In experiments on La2ZnTiO6 (P21/c), the volume is 12.33 Å³/atom (diffraction). r²SCAN gives La2ZnTiO6 (R-3) a volume of 12.3 Å³/atom.
r²SCAN predicts that Ti3SnC2 MAX phase has a volume of 13.3 Å³/atom.
r²SCAN predicts that YbCuSb (P63/mmc) has a volume of 22.3 Å³/atom.
r2SCAN+rVV10 predicts that Na2TiCl6 (P-31m) has a volume of 24.8 Å³/atom.
PBE gives Pt2B2N (I4/mmm) a volume of 14.5 Å³/atom.
r2SCAN+rVV10 predicts that Cs4Sn2(O2)F10 (C2/m) has a volume of 21.7 Å³/atom.
r²SCAN gives Rb3Li5GeO6 (Cccm) a volume of 13.6 Å³/atom.
r²SCAN gives Mg3CuZn2As4 (Pm) a volume of 19.0 Å³/atom.
r²SCAN gives SmNi2P2 (I4/mmm) a volume of 14.4 Å³/atom.
When Zn (P63/mmc) is measured, the volume is 15.21 Å³/atom (diffraction). r²SCAN predicts that Zn (P-3m1) has a volume of 14.7 Å³/atom.
Experimentally, SrCaSi (Pnma) has a volume of 30.63 Å³/atom (diffraction). r²SCAN predicts that SrCaSi (Pnma) has a volume of 30.3 Å³/atom.
Measurements on RhGe (Pnma) find a volume of 15.01 Å³/atom (diffraction). r²SCAN predicts that rhodium germanide (Pnma) has a volume of 15.1 Å³/atom.
As measured, Li2CN2 (I4/mmm) has a volume of 11.78 Å³/atom (diffraction). r²SCAN predicts that lithium cyanamide (I4/mmm) has a volume of 11.6 Å³/atom.
r2SCAN+rVV10 predicts that BiIO6 (R3) has a volume of 14.6 Å³/atom.
r2SCAN+rVV10 predicts that Hf2HgC (P63/mmc) has a volume of 17.0 Å³/atom.
r²SCAN gives Pa2As3Se (P4/nmm) a volume of 22.3 Å³/atom.
r²SCAN gives Ba2CuAs (R-3m) a volume of 38.2 Å³/atom.
r²SCAN gives MoAl6 (Cmcm) a volume of 16.6 Å³/atom.
In experiments on RhTe (P63/mmc), the volume is 19.51 Å³/atom (diffraction). r²SCAN predicts that RhTe (P63/mmc) has a volume of 20.0 Å³/atom.
As measured, CsF (Fm-3m) has a volume of 27.11 Å³/atom (diffraction). r²SCAN predicts that CsCl-type CsF (Pm-3m) has a volume of 24.0 Å³/atom.
r²SCAN predicts that Nb3V2Si3 (Cmcm) (treated as non-magnetic) has a volume of 14.7 Å³/atom.
r²SCAN gives Ra3Y2O5Se (P4/mmm) a volume of 21.3 Å³/atom.
optB86b-vdW gives ZrI (R-3m) a volume of 28.9 Å³/atom.
Experimentally, GeO2 (P42/mnm) has a volume of 9.26 Å³/atom (diffraction). r²SCAN predicts that argutite (germania) has a volume of 9.3 Å³/atom.